Computed values

| Compound | Space group | Case | Theory | Result | expt. |
|---|---|---|---|---|---|
| Li2FeO2 | C2/m, No. 12 | - | HSE | total magnetic moment per atom 0.00 μB per atom | - |
| Hf3NiPt2 | Cmcm, No. 63 | (311) slab, no spin | r²SCAN | WF 4.13 eV | - |
| DyAl3C3 | Pbca, No. 61 | (110) slab | r2SCAN+rVV10 | specific surface energy 2.29 J/m2 | - |
| CaF2 | P42/mnm, No. 136 | no spin | r2SCAN+rVV10 | volume per atom 15.7 Å3/atom | CaF2 (Fm-3m): volume 13.59 Å³/atom (diffraction) |